{"compound": "HfZrMoRh", "space_group": "F-43m", "method": "DFT-PBEsol", "bulk modulus [GPa]": 181}
{"compound": "Cu2HfS3", "space_group": "P21/m", "method": "PET-OMat-S (machine-learned potential)", "bulk modulus [GPa]": 61}
{"compound": "orthorhombic Mn3WB8", "space_group": "Fmmm", "method": "r2SCAN+rVV10", "density of states within about 0.4 eV of the Fermi level [states/eV per atom]": 0.340, "spin polarisation near the Fermi level [%]": 28.27, "largest spin moment on one atom [μB]": 3.373}
{"compound": "rhombohedral ordered In0.25Al0.75As", "space_group": "R3m", "method": "DFT-HSE06", "calculated smallest direct gap [eV]": 1.801}
{"compound": "monoclinic Na2In3Br5", "space_group": "C2/m", "method": "DFT-HSE06", "calculated smallest direct gap [eV]": 2.525}
{"compound": "CsCl-type ZrZn", "lab value": "volume 18.56 Å³/atom (diffraction)", "method": "LDA+SOC", "volume [Å³/atom]": 17.4}
{"compound": "AuGaSe2", "space_group": "I-42d", "method": "DFT-r2SCAN", "density [g/cm³]": 7.182, "mean distance to the nearest neighbour [Å]": 2.479, "lattice constant a [Å]": 5.915, "lattice constant c [Å]": 11.22, "mean distance from the Au site to its 4 nearest neighbours [Å]": 2.605}
{"compound": "cubic Cu6AsN", "space_group": "Fm-3m", "method": "DFT-PBEsol", "formation energy [eV/atom]": 0.45}
{"compound": "SrSnNb2O8", "space_group": "C2/m", "method": "HSE06+BSE", "binding energy of the lowest direct exciton [eV]": 1.680, "energy of the lowest bright exciton [eV]": 4.359, "refractive index at 589 nm with excitons": 1.865}
{"compound": "MgZn2CdS3Se", "space_group": "Cm", "method": "r2SCAN+D4", "mean electronic relative permittivity": 5.212, "long-wavelength refractive index (mean over directions)": 2.283}
{"compound": "CsRb3Sr2Ca2As4", "space_group": "Fmm2", "system": "at 0.5 GPa", "method": "DFT-r2SCAN", "lattice constant a [Å]": 10.54, "lattice constant b [Å]": 10.54, "lattice constant c [Å]": 16.00, "density [g/cm³]": 3.530, "mean distance to the nearest neighbour [Å]": 3.178, "shortest distance from Rb to its first shell of neighbours [Å]": 3.465}
{"compound": "orthorhombic ordered In0.6Al0.4P0.8Sb0.2", "space_group": "Imm2", "system": "uniaxial strain ε = +0.8% along [100]", "method": "DFT-HSE06", "calculated band gap [eV]": 1.25}
{"compound": "cubic CrCu3", "space_group": "Pm-3m", "method": "optB86b-vdW", "volume [Å³/atom]": 12.5}
{"compound": "CaAuAgSi2", "space_group": "F222", "method": "vdW-DF2", "density of states within about 0.4 eV of the Fermi level [states/eV per atom]": 0.319}
{"compound": "CsScO2", "space_group": "R-3m", "method": "DFT-PBEsol", "bulk modulus [GPa]": 103}
{"compound": "Y2Se3", "space_group": "C2/m", "system": "+3% biaxial strain in the (001) plane, other dimensions held", "method": "DFT-HSE06", "mean distance to the nearest neighbour [Å]": 2.859, "shortest distance from Y to its first shell of neighbours [Å]": 2.851, "longest distance from Y to its first shell of neighbours [Å]": 3.013}